DFT results

Task: estimate the PBE+U result for CrSeO3F (space group P21/c).
Answer: max. atomic spin moment ms 2.930 μB

Task: estimate the DFT (PBEsol) result for ordered MnS0.5Se0.5 (space group P3m1, trigonal).
Answer: max. atomic spin moment ms 4.329 μB

Q: What does DFT (PBE) give for MnZn4 (space group Im-3m, cubic) (remark: not the ground state)?
A: The max. atomic spin moment ms is 2.770 μB.

Task: estimate the LDA+U result for FeBr3 (space group R-3, rhombohedral) (+2.4% equibiaxial strain in (0001)).
Answer: max. atomic spin moment ms 3.939 μB
In the lab, unstrained FeBr3 (R-3) shows an ordered moment of 4.9 μB (single crystal, for Fe, 4.8 K, single-crystal neutron diffraction).

Q: What does DFT (PBE) give for γ-HMnO2 (space group P2_1/c, monoclinic) (strained +1.5% in shear between [100] and [010])?
A: The max. atomic spin moment ms is 3.806 μB.

Q: What does PBE+U give for Li4Cr3CoO8 (space group P2, monoclinic)?
A: The max. atomic spin moment ms is 2.920 μB.

Task: estimate the DFT (PBE) result for LaFe2SbO6 (space group R32) (on the lattice of LaSc2SbO6).
Answer: max. atomic spin moment ms 3.693 μB

Task: estimate the mBJ result for KFeHf2O6 (space group Amm2).
Answer: max. atomic spin moment ms 4.042 μB

Q: What does PBE0 give for CuAlCr4S8 (space group F-43m, cubic) (-0.75% equibiaxial strain in (001))?
A: The max. atomic spin moment ms is 2.817 μB.
Experiment gives unstrained CuAlCr4S8 (F-43m) an ordered moment of 2.2 μB (for Cr, 2 K, powder neutron diffraction).

Task: estimate the RPBE result for CoCuAl4O8 (space group F-43m).
Answer: max. atomic spin moment ms 2.683 μB

Task: estimate the hybrid DFT (HSE06) result for AuFeMn2O6 (space group R3, rhombohedral).
Answer: max. atomic spin moment ms 3.901 μB

Task: estimate the DFT (PBE) result for CeNO4 (space group Cmcm, orthorhombic) (-3% axial strain in the [100] direction).
Answer: max. atomic spin moment ms 0.540 μB, E(ε) − E(0) 3.498 meV per atom and applied uniaxial stress (σ > 0 for tension) -2.317 GPa

Q: What does DFT (PBEsol) give for Pb2CoVO6 (space group Pmm2, orthorhombic)?
A: The max. atomic spin moment ms is 2.789 μB.

Task: estimate the PBE+U result for Ni2Se3O8 (space group C2/c, monoclinic).
Answer: max. atomic spin moment ms 1.800 μB

Task: estimate the PBE+U result for SrCoNiF7 (space group C2, monoclinic).
Answer: max. atomic spin moment ms 3.250 μB

Task: estimate the DFT (PBE) result for RbNi4In2 (space group I4/mcm, tetragonal).
Answer: max. atomic spin moment ms 0.000 μB

Q: What does DFT (r2SCAN) give for Ba2LuMn3O7 (space group Pmmm, orthorhombic)?
A: The max. atomic spin moment ms is 4.160 μB.

Q: What does PBE+U give for Mn2AlO5 (space group Cmcm)?
A: The max. atomic spin moment ms is 3.660 μB.

Q: What does DFT (PBE) give for Y3Mn6Al2 (space group I-42m)?
A: The max. atomic spin moment ms is 2.980 μB.

Q: What does DFT (PBEsol) give for B2 MnPd (space group Pm-3m) (+0.5% biaxial strain in the (001) plane) (remark: doubtful: the cells may differ in a second way, such as a distortion that only some of them made, so their differences needn't come from the stated change)?
A: The max. atomic spin moment ms is 3.753 μB.
Experimentally, unstrained MnPd (P4/mmm) has an ordered moment of 4.4 μB (for Mn, neutron diffraction).

Q: What does PBE+U give for HgMnTe2 (space group Cm, monoclinic)?
A: The max. atomic spin moment ms is 4.567 μB.

Q: What does DFT (r2SCAN) give for Co2RhNiP2 (space group P-62m, hexagonal) (-1% axial strain in the [0001] direction)?
A: The max. atomic spin moment ms is 0.912 μB.

Q: What does PBE0 give for Sr2SnMnO6 (space group P-3m1, trigonal) (remark: not the ground state)?
A: The max. atomic spin moment ms is 2.626 μB.

Q: What does DFT (LDA) give for a sheet of CrOCl (remark: doubtful)?
A: The max. atomic spin moment ms is 2.780 μB.

Q: What does DFT (r2SCAN) give for Sr2BiNiO5 (space group Ima2, orthorhombic)?
A: The max. atomic spin moment ms is 1.630 μB.

Task: estimate the hybrid DFT (HSE06) result for Bi2FeAlO6 (space group R-3, rhombohedral) (-1% equibiaxial strain in (0001)).
Answer: max. atomic spin moment ms 4.211 μB

Task: estimate the DFT (r2SCAN) result for Na6FeO4 (space group P6_3mc, hexagonal).
Answer: max. atomic spin moment ms 3.860 μB

Task: estimate the DFT (LDA) result for Cr3MnSi4 (space group R3) (+1.6% biaxial strain in the (0001) plane, other dimensions held) (remark: doubtful).
Answer: max. atomic spin moment ms 0.410 μB

Q: What does DFT (PBE) give for YBiCr2O6 (space group R3, rhombohedral) (lattice fixed to that of BiSbCr2O6)?
A: The max. atomic spin moment ms is 2.470 μB.

Q: What does hybrid DFT (HSE06) give for Co3Ni3Cd2N2 (space group Pmmm)?
A: The max. atomic spin moment ms is 1.656 μB.

Q: What does DFT (r2SCAN) give for NbZr2TiO8 (space group C2/m)?
A: The max. atomic spin moment ms is 0.486 μB.

Task: estimate the DFT (r2SCAN) result for PaCl4 (space group I41/amd).
Answer: max. atomic spin moment ms 0.927 μB